Simulation summary

- MgGeSi (space group Cmcm, no. 63): r2SCAN formation energy 0.15 eV atom⁻¹
- MgMnTe2 (space group P-4m2, no. 115): r2SCAN formation energy -0.82 eV atom⁻¹
- HfNb5C6 (space group C2/m, no. 12): r2SCAN formation energy -0.72 eV atom⁻¹
- chalcopyrite silver indium ditelluride: r²SCAN+rVV10 formation energy -0.33 eV atom⁻¹; vs lab value: formation enthalpy -115.1 kJ/mol (powder, 298 K, solid-state EMF at 420-489 K)
- CuNiS2 (space group P3m1, no. 156): r²SCAN+rVV10 formation energy -0.32 eV atom⁻¹
- HfTi2N (space group C2/m): r2SCAN formation energy -1.03 eV atom⁻¹
- PdZrF6 (space group R-3, no. 148): r²SCANh formation energy -3.10 eV atom⁻¹
- gamma-tantalum oxide nitride: r2SCAN formation energy -2.14 eV atom⁻¹
- PbSnTe2 (space group R-3m, no. 166): r²SCAN+rVV10 formation energy -0.38 eV atom⁻¹
- Ca2YO3 (space group Immm, no. 71): r2SCAN formation energy -3.13 eV atom⁻¹
- ScHf5Si4 (space group P4/m): r2SCAN formation energy -0.82 eV atom⁻¹
- Ba2Sr5B4S13 (space group C2/c, no. 15): HSE06 formation energy -1.61 eV atom⁻¹